r²SCAN predicts that tetragonal TiV4WSi2 (P-4m2, #115) has a volume of 13.6 Å³ per atom.
r²SCAN gives tetragonal PaSn4 (P4/mmm, #123) a net magnetic moment μ of 0.00 μB/atom.
r2SCAN+U predicts that langbeinite-type Cs2Mg2W3O12 has a volume of 17.1 Å³ per atom. Experiment gives Cs2Mg2W3O12 (P213) a volume of 16.94 Å³/atom (296 K, diffraction).
r²SCAN predicts that tetragonal Ca4TlSn3 (P4/mmm, #123) has an energy width of the hyperbolic regime of 0.00 eV, a CIE 1976 a,b chroma of 23, a L* of 84, an a* (CIE 1976 L*a*b*) of 1, a b* color value (+ yellow, − blue) of 23 and a minimum ħω_p over polarizations of 5.61 eV.
HSE06, of the electrons alone, at long wavelengths gives monoclinic Cu2Ti3Nb2O12 (C2, #5) a refractive index anisotropy (Δn) of 0.100 and an optical refractive index of 2.125.
r²SCAN gives monoclinic YTa2O5N (Pc, #7) a mass density of 8.20 g/cm^3 and a cohesive energy per atom of 7.39 eV atom⁻¹.
r²SCAN gives orthorhombic ScHfTi (Ama2, #40) (remark: the magnetic order is undecided) a largest atomic magnetic moment of 0.66 Bohr magnetons, a μ_0M_s of 0.00 T, an abs(P(E_F)) of 0.00 % and an energy of the lowest non-ferromagnetic order relative to the ferromagnetic state of -3.1 meV per magnetic atom.
r2SCAN+U gives rhombohedral Mg2Zn3Ti5O15 (R-3, #148) a rigidity modulus of 74 GPa and a Young's modulus of 196 GPa.
r²SCAN gives Rb2Si2O5 (P42/nmc) a mass density of 3.13 g/cm^3, an energy above the lowest-energy combination of other phases of 35 meV per atom and a cohesive energy per atom of 5.48 eV atom⁻¹. In the lab, Rb2Si2O5 (amorphous) shows a density of 3.275 g/cm³.
r2SCAN+DMFT at 600 K with no U on the anions and a fixed double counting gives NaFe2As2 (I4/mmm) (double counting: fixed, bands: r2scan, kelvin: 600, wavelength: 5000) an energy gap of the paramagnetic phase in the DMFT optical-response calculation of 0.0 eV, a DMFT reflectance at 5000 nm of 74 %, an α(5000 nm) from DMFT of 17.8 per μm, a ratio of DMFT to DFT optical spectral weight up to 0.5 eV of 77 %, a solar absorptance α_s of a planar surface (DMFT) of 53 % and a visible light transmittance of a 10 nm metal film (DMFT) of 39 %.
r2SCAN+rVV10 gives monoclinic Se (P2/c, #13) a net magnetic moment μ of 0.00 μB/atom.
G₀W₀@r2SCAN gives TlInSe2 (R3m) (start: r²SCAN, carriers: electrons) a minimum eigenvalue of the G0W0 electron effective mass tensor of 0.20 m₀, an electron effective mass m* from one-shot GW along the axis of largest mass of 0.33 m₀, an assured G0W0 electron DOS effective mass of 0.56 m₀, a G₀W₀ conduction-band complexity factor of 4.8 and an assured G₀W₀ conduction-band complexity factor of 3.2.
r²SCAN gives CsNaBi (I4/mmm) a rigidity modulus of 6 GPa and a Young's modulus of 16 GPa.
r2SCAN+rVV10 predicts that monoclinic AsTe2 (P21/c, #14) has a volume of 31.3 Å³ per atom.
HSEsol gives tetragonal ScAlTeO6 (P42nm, #102) a calculated bandgap energy of 4.58 eV.
r2SCAN+U predicts that orthorhombic Ca2CuO3 (Immm, #71) has a ΔH_f of -2.48 eV atom⁻¹.
r2SCAN+rVV10 gives Li4In7AlGe4Sb4 (R3m) a mass density of 5.28 g/cm^3, an energy above the lowest-energy combination of other phases of 26 meV per atom and a cohesive energy per atom of 3.06 eV atom⁻¹.
r²SCAN gives Ca4Al6O13 (I-43m) a net magnetic moment μ of 0.00 μB/atom.
HSE06 predicts that cubic K3AuO (Pm-3m, #221) has a calculated bandgap energy of 1.47 eV.
r²SCAN predicts that tetragonal HgGa2SiAs4(1 1 0) surface (I-4, #82) (remark: may be polar) has a γ_surf of 0.62 J/m^2.
r²SCAN predicts that trigonal CuNb2BSe2 (P3m1, #156) has a calculated bandgap energy of 0.00 eV.
r2SCAN+rVV10 predicts that cubic CsK2P (Fm-3m, #225) has a volume of 32.5 Å³ per atom.
r²SCAN predicts that trigonal AlSnAsO6(11-20) surface (P312, #149) has a γ_surf of 1.58 J/m^2.
G0W0 with the Wannier-Mott model (from r2SCAN) gives orthorhombic NaAu3Ga4S8 (Pbam, #55) (remark: with the binding by the Wannier-Mott model) a calculated optical gap E_opt from G_0W_0 plus the Bethe-Salpeter equation of 3.03 eV.
PBEsol gives tetragonal Os4AlSi3(0 0 1) surface (P4/mmm, #123) a γ_surf of 2.46 J/m^2.
HSE06 gives tetragonal La3Ga2Al3O12 (I41/acd, #142) a calculated bandgap energy of 5.18 eV.
HSE06 predicts that orthorhombic Zn2InPN4 (Pmn21, #31) has a calculated minimum vertical gap between the valence and conduction bands of 2.83 eV.
r2SCAN+rVV10 predicts that rock salt GeTe has a mass density of 6.33 g/cm^3, an energy above the lowest-energy combination of other phases of 49 meV per atom and a cohesive energy per atom of 3.30 eV atom⁻¹. In the lab, it shows a density of 6.14 g/cm³ (halite). In the lab, GeTe (R3m) shows a cohesive energy of 589 kJ/mol (heats of formation).
r2SCAN, quasi-harmonic to first order predicts that rhombohedral TiNb3O6 (R-3, #148) has a r2SCAN-calculated average linear thermal expansivity at T = 300 K of 5.0 ×10⁻⁶ K⁻¹, a r2SCAN average linear TEC in the range 300–1000 K of 6.1 ×10⁻⁶ K⁻¹, a r2SCAN-calculated mean Grüneisen constant at 300 K of 0.99 and a constant-volume thermal pressure coefficient at 300 K from the r2SCAN functional of 2.39 MPa/K.
r²SCAN gives hexagonal TaSi2N4 (P63/mmc, #194) a mass density of 6.44 g/cm^3, an energy above the lowest-energy combination of other phases of 104 meV per atom and a cohesive energy per atom of 6.38 eV atom⁻¹.
r2SCAN+rVV10 predicts that rhombohedral CsNdCuTe3(01-15) surface (R3m, #160) has a γ_surf of 0.35 J/m^2.
r²SCAN predicts that Re4O (P-3m1) has a volume of 13.8 Å³ per atom.